First-principles data

Zr2W3Si4 (Pnma) | r2SCAN meta-GGA | rigidity modulus 105 GPa | E-modulus 270 GPa
Ti2WPd (Fm-3m) | r2SCAN meta-GGA | rigidity modulus 83 GPa | E-modulus 218 GPa
Sc11Ni4Cu9 (Cmmm) | r2SCAN+rVV10 | rigidity modulus 36 GPa | E-modulus 98 GPa
Ni₃O₂(BO₃) (Pbam, no. 55) | r2SCAN meta-GGA | rigidity modulus 76 GPa | E-modulus 204 GPa
Pr₂Ni₃Ga (R3̄m, no. 166) | DFT (PBEsol) | rigidity modulus 25 GPa | E-modulus 71 GPa
Sc₆Se₅ (C2/m, no. 12) | r2SCAN meta-GGA | rigidity modulus 38 GPa | E-modulus 98 GPa
TaWRe₂ (Fm3̄m, no. 225) | r2SCAN meta-GGA | rigidity modulus 161 GPa | E-modulus 415 GPa
PbMg₇Mo₁₆O₃₂ (I4̄2m, no. 121) | r2SCAN+U | rigidity modulus 42 GPa | E-modulus 116 GPa
BaWN3 (P21/c) | r2SCAN meta-GGA | rigidity modulus 34 GPa | E-modulus 87 GPa
Rh2AgZn3 (Cmmm) | r2SCAN+rVV10 | rigidity modulus 75 GPa | E-modulus 196 GPa
Ag₃SnTe₃ (R3̄, no. 148) | r2SCAN+rVV10 | rigidity modulus 16 GPa | E-modulus 43 GPa
CdZn3S4 (P-43m) | r2SCAN+rVV10 | rigidity modulus 28 GPa | E-modulus 75 GPa
Ni₅MnO₄(BO₃)₂ (Pnma, no. 62) | r2SCAN+U | rigidity modulus 87 GPa | E-modulus 226 GPa
Zr₃NiGe₃ (C2/m, no. 12) | r2SCAN meta-GGA | rigidity modulus 82 GPa | E-modulus 207 GPa
BaMn₂O₄ (Pbcm, no. 57) | r2SCAN meta-GGA | rigidity modulus 52 GPa | E-modulus 127 GPa
Sc₃Te (Cmcm, no. 63) | DFT (PBEsol) | rigidity modulus 39 GPa | E-modulus 98 GPa
CoGa₁₄AlO₂₄ (P1, no. 1) | r2SCAN meta-GGA | rigidity modulus 84 GPa | E-modulus 219 GPa
Ca₂YSbO₆ (P2₁/c, no. 14) | r2SCAN meta-GGA | rigidity modulus 81 GPa | E-modulus 206 GPa
gamma-Fe₂SiO₄ (Fd3̄m, no. 227) | r2SCAN+U | rigidity modulus 66 GPa | E-modulus 178 GPa; vs expt.: shear modulus 73.6 GPa (ultrasonic interferometry); Fe2SiO4 (Pnma): Young's modulus 141 GPa (296 K, from the bulk modulus and Poisson's ratio measured by Chung)
MgPd5Se (P4/mmm) | r2SCAN meta-GGA | rigidity modulus 50 GPa | E-modulus 134 GPa
SrCaSn2 (Pmma) | r2SCAN meta-GGA | rigidity modulus 24 GPa | E-modulus 59 GPa
Sc2CuGe (P21/m) | r2SCAN meta-GGA | rigidity modulus 54 GPa | E-modulus 136 GPa
NaPtGe (Pnma) | r2SCAN meta-GGA | rigidity modulus 32 GPa | E-modulus 87 GPa
BaHgPb (C2/m, no. 12) | r2SCAN+rVV10 | rigidity modulus 22 GPa | E-modulus 55 GPa